Computed values

Crystal, Space group, System, Functional, Remark, Atomic volume [A^3/atom], expt.
SrCaCu2O4, P4/mmm, -, SevenNet-l3i5 (machine-learned potential), -, 12.8, -
Ti2WPtSi4, Pm, -, PET-OMat-S (machine-learned potential), -, 15.0, -
Ti4CrMoN6, C2/m, uniaxial [100] strain of +3.6%, DFT-PBEsol, -, 9.4, -
Pb2Zn2SeTe3, Pmmm, -, DFT (r2SCAN), -, 28.3, -
V2NbC3, P-3m1, -, MACE-MPA-0 (machine-learned potential), -, 9.8, -
MoSSe, P-6m2, "P-6m2 ordering, 30% unlike pairs", PET-OMAD-S+D3(BJ) (machine-learned potential), -, 17.4, -
Li2AsCl, P-6m2, external pressure of 4 GPa, PET-OMAD-S (machine-learned potential), -, 16.3, -
21R-SiC, R3m, +2.4% biaxial strain in the (0001) plane, EDIP (force field), -, 10.7, unstrained SiC (P3m1): volume 10.34 Å³/atom (diffraction)
MgSnO2, Pmc2_1, -, PET-OMat-S (machine-learned potential), -, 17.5, -
benitoite-type barium zirconium trisilicate, -, -, DFT-PBE, -, 14.7, -
GeSi2C2, R3m, -, PET-OMAD-S (machine-learned potential), -, 12.4, -
Co3Cu3Cd2N2, P-4m2, +0.8% biaxial strain in the (001) plane, DFT (r2SCAN), doubtful, 11.7, -
MgS, P63mc, -, DFT-PBE, -, 23.1, MgS (Fm-3m): volume 17.61 Å³/atom (diffraction)
Cd3Zn2S3Se2, Cm, uniaxial [001] strain of +2.25%, DFT-PBEsol, -, 23.9, -
TiSn2Si3O12, P2, +1% biaxial strain in the (100) plane, PET-MAD-S 1.6 (machine-learned potential), -, 15.5, -
CdHgZnTe3, P3m1, uniaxial [11-20] strain of +1.6%, Stillinger-Weber (force field), -, 32.0, -